Li2AgBiBr6 (R3) (+2% biaxial strain in the (0001) plane) was studied in MACE-MPA-0 (machine-learned potential), where its energy difference ΔE with respect to the unstrained lattice equals 2.727 meV/atom and its ⟨σ∥⟩ (tension positive) equals 0.742 GPa.
Within rev-vdW-DF2, cinnabar (mercury(II) sulfide) (P3_221) is found to have a mean atomic volume of 24.3 A^3/atom. Measurements on it find a volume of 23.55 Å³/atom (diffraction).
Zn2HgSeTe2 (Cm) was studied in r²SCAN, where its harmonic mean of the directional hole effective masses equals 0.167 mₑ.
Sc6As2PSe3 (C2/m) was studied in GGA-PBEsol, where its average DOS within approximately ±0.4 eV of the Fermi level equals 0.394 states/eV per atom, its G_Hill equals 60.04 GPa, its E_VRH equals 148.9 GPa, its largest normal-mode wavenumber at the simulation cell's Brillouin-zone center equals 317.1 1/cm, its energy of mixing ΔE_mix (reference states: Sc2AsSe and Sc2PSe, both in space group P4/mmm) equals -1.386 meV/atom and its νH equals 0.240.
Within HSE12s, Ca2AuPd (P4/mmm) is found to have an average DOS within approximately ±0.2 eV of the Fermi level of 0.279 states/eV per atom and a ⟨vF⟩ of 9.925 10⁵ m/s.
KCd2InSe4 (I-42m) was studied in MACE-MPA-0 (machine-learned potential), where its mean atomic volume equals 32.7 A^3/atom.
Within sX-LDA, KHI2 (I4/mcm) is found to have a calculated smallest valence-to-conduction band gap at the same k-point of 4.460 eV and a harmonic mean of the directional hole effective masses of 0.672 mₑ.
Within r²SCAN, CsRbLiSb (P2_1/m) (remark: without LO-TO splitting) is found to have a highest Γ-point phonon frequency of 443 1/cm.
Nb2IrCo3 (R-3m) (on the lattice of Zr2IrCo3) was studied in HISS, where its calculated VBM–CBM gap equals 0.00 eV.
NiAl2 (Fm-3m) was studied in SOGGA, where its average DOS within approximately ±0.2 eV of the Fermi level equals 0.432 states/eV per atom and its ⟨vF⟩ equals 8.933 10⁵ m/s.
Within GGA-PBEsol, VMg3Se4 (P-43m) is found to have an average DOS within approximately ±0.2 eV of the Fermi level of 0.729 states/eV per atom, a spin polarisation in the vicinity of the Fermi level of 99.99 %, a G_Hill of 6.81 GPa, an E_VRH of 18.53 GPa, a second-order elastic constant C11 of 34.46 GPa and a second-order elastic constant C12 of 15.85 GPa.
Ti4AuAg (Cmmm) was studied in HSE, where its mean atomic volume equals 17.0 A^3/atom.
BGe2P (I-42d) was studied in LDA, where its largest normal-mode wavenumber at the simulation cell's Brillouin-zone center equals 677.2 1/cm.
Sr2Ni2Si5Ge (Amm2) (at 4 GPa) was studied in GGA-PBEsol, where its mean atomic volume equals 16.3 A^3/atom.
ScInS2 (R-3m) was studied in LDA, where its G_Hill equals 34.91 GPa, its E_VRH equals 87.85 GPa, its second-order elastic constant C11 equals 109.0 GPa, its second-order elastic constant C12 equals 30.00 GPa and its second-order elastic constant C13 equals 36.60 GPa.
Within TPSS, TiVGaAl (Pmmm) is found to have an average DOS within approximately ±0.2 eV of the Fermi level of 0.658 states/eV per atom and a ⟨vF⟩ of 4.003 10⁵ m/s.